Computed values

At the r²SCAN level, NbMo₂N₃ (P6̄m2, no. 187) (ε_biax = -1% in the (101̄0) plane) shows a volume per atom of 10.2 Å³ per atom.
According to GGA-PBE, HfCo₆Zn₅Ga (P6̄m2, no. 187) has a largest atomic spin magnetic moment of 1.240 μB.
According to PET-MAD-S 1.6 (machine-learned potential), PbCuPF (P4/mmm, no. 123) has a G_Hill of 28.84 GPa, a VRH Young's modulus of 75.20 GPa, a stiffness matrix element C11 of 73.07 GPa, a stiffness matrix element C12 of 38.63 GPa, a stiffness matrix element C13 of 33.21 GPa and a stiffness matrix element C33 of 306.9 GPa.
According to GGA-PBEsol, AgF2 (P42/mnm) (remark: doubtful: it includes the strain energy of another functional's geometry) has a ΔE (vs. Pbca phase) of 12.53 meV per atom.
According to SevenNet-0 (machine-learned potential), TaV₂MoSe₆ (R3, no. 146) (ε_biax = +0.75% in the (0001) plane) has an elastic strain energy of 0.464 meV per atom and an average in-plane normal stress (+ tensile, − compressive) of 0.487 GPa.
At the GGA-PBEsol level, TiNiSi₂ (P4/mmm, no. 123) (ε_biax = +3% in the (001) plane) shows a unit cell dimension a of 3.888 Å, a c of 3.412 Å, a mass density of 5.238 g/cm^3, an avg. NN distance rNN of 2.587 Å, a shortest bond length from Ti to its first coordination sphere of 2.587 Å and a longest Ti–neighbour distance in the first coordination sphere of 2.749 Å.
At the GFN1-xTB (tight binding) level, ordered WS₁.₂₅Se₀.₇₅ (Cm, no. 8) (Cm atomic arrangement with 35% mixed pairs) shows a volume per atom of 17.7 Å³ per atom.
At the Stillinger-Weber (force field) level, CdHg₂STe₂ (P3m1, no. 156) (remark: without LO-TO splitting) shows a highest phonon wavenumber at q = 0 (without LO–TO splitting) of 320 cm⁻¹.
According to GGA-PBE, YCrAsS (P4/nmm, no. 129) (in the unit cell of LaCrAsS) has a net magnetic moment μ of 0.00 μB/atom.
According to RPBE, 2H-Ag has a volume per atom of 18.7 Å³ per atom. In experiments on it, the volume is 17.81 Å³/atom (diffraction).
According to GGA-PBEsol, CaMg₂Sb₂ (P3̄m1, no. 164) (ε_biax = +1.5% in the (0001) plane) has a volume per atom of 28.4 Å³ per atom. As measured, unstrained CaMg2Sb2 (P-3m1) has a volume of 28.51 Å³/atom (diffraction).
At the HSE06@PBE level, Sr₂SeSO₂ (Cc, no. 9) (ε_biax = +1% in the (001) plane) shows a calculated minimum vertical band gap of 2.400 eV.
According to rigid-ion Morse (force field), Sr₃ZrTi₂O₉ (P4/mmm, no. 123) has a G_Hill of 101.4 GPa, a VRH Young's modulus of 254.4 GPa, a stiffness matrix element C11 of 313.6 GPa, a stiffness matrix element C12 of 96.35 GPa, a stiffness matrix element C13 of 105.4 GPa and a stiffness matrix element C33 of 312.4 GPa.
According to MACE-MPA-0 (machine-learned potential), InBP₂ (P4̄m2, no. 115) has a G_Hill of 22.72 GPa, a VRH Young's modulus of 62.28 GPa, a stiffness matrix element C11 of 121.9 GPa, a stiffness matrix element C12 of 32.33 GPa, a stiffness matrix element C13 of 75.72 GPa and a stiffness matrix element C33 of 140.7 GPa.
At the HSE06@PBE level, InGaS2 (R3m) shows a calculated band gap of 1.65 eV.
At the r²SCAN level, Au₂ZnSiS₄ (I4̄2m, no. 121) (external pressure of 2 GPa) shows a volume per atom of 20.0 Å³ per atom.
According to SevenNet-0 (machine-learned potential), GeZrTiO6 (P3m1) has a lowest optical phonon frequency at Γ (imaginary shown as negative) of -104.1 cm⁻¹.
At the GGA-PBEsol level, bcc Ir (remark: doubtful) shows an average DOS within approximately ±0.2 eV of the Fermi level of 1.763 states/eV per atom.
According to PET-OMat-S (machine-learned potential), Pt₅Pd₂NiSi₈ (Pm, no. 6) (uniaxially strained by -1.2% along [010]) has a volume per atom of 14.8 Å³ per atom.
At the GGA-PBEsol level, ordered In₀.₅Ga₀.₅Sb (P3m1, no. 156) shows a lowest optical phonon frequency at Γ (imaginary shown as negative) of 30.04 cm⁻¹.
According to PET-OMat-S (machine-learned potential), InGaPAs (R3m, no. 160) has a lowest optical phonon frequency at Γ (imaginary shown as negative) of 52.37 cm⁻¹.
At the PET-OMat-S (machine-learned potential) level, ScNbC2 (R-3m) (-2% biaxial strain in the (11-20) plane) shows an elastic strain energy of 14.79 meV per atom and an average in-plane normal stress (+ tensile, − compressive) of -10.20 GPa.
According to GGA-PBEsol, Hf₃CrN₄ (Pm3̄m, no. 221) has an average DOS within approximately ±0.2 eV of the Fermi level of 0.328 states/eV per atom, a near-EF spin polarization of 6.92 % and a largest atomic spin magnetic moment of 2.726 μB.
At the PET-OMAD-S (machine-learned potential) level, RuPt₂Te₆ (C2/m, no. 12) shows a formation energy per atom of -0.29 eV per atom.
According to GGA-PBEsol, Ag2InSn (P3m1) (+1.6% biaxial strain in the (0001) plane) (remark: doubtful) has an average DOS within approximately ±0.2 eV of the Fermi level of 0.372 states/eV per atom and an elastic strain energy of 3.510 meV per atom.
At the GGA-PBE level, FePt₂Ni (P4/mmm, no. 123) shows a unit cell dimension a of 3.864 Å, a c of 3.684 Å, a mass density of 15.24 g/cm^3 and an avg. NN distance rNN of 2.669 Å. Experimentally, it has a = 3.871, c = 3.635 Å (ferronickelplatinum) and a density of 15.39 g/cm³ (ferronickelplatinum).
According to GGA-PBE, RbCuMnS2 (I-4m2) has a net magnetic moment μ of 1.00 μB/atom.
At the SCAN level, NaAgNb₂O₆ (R3, no. 146) (remark: doubtful) shows a harmonic mean of the directional hole effective masses of 2.049 mₑ.
At the MACE-MPA-0 (machine-learned potential) level, WSiC₂ (P6₃mc, no. 186) (ε_biax = -2% in the (0001) plane) shows a volume per atom of 11.2 Å³ per atom.
At the r²SCAN level, TaRu (P4/mmm) (started as Cmmm) shows a volume per atom of 15.8 Å³ per atom. When it is measured, the volume is 15.37 Å³/atom (diffraction).
According to MACE-MPA-0 (machine-learned potential), MnFePtCo9 (P3m1) has a G_Hill of 83.27 GPa, a VRH Young's modulus of 214.2 GPa, a stiffness matrix element C11 of 313.3 GPa, a stiffness matrix element C12 of 111.7 GPa, a stiffness matrix element C13 of 83.09 GPa and a stiffness matrix element C33 of 320.0 GPa.
At the GGA-PBE level, CaCdF4 (R-3m) (+0.75% biaxial strain in the (10-10) plane) shows an elastic strain energy of 0.335 meV per atom and an average in-plane normal stress (+ tensile, − compressive) of 0.857 GPa.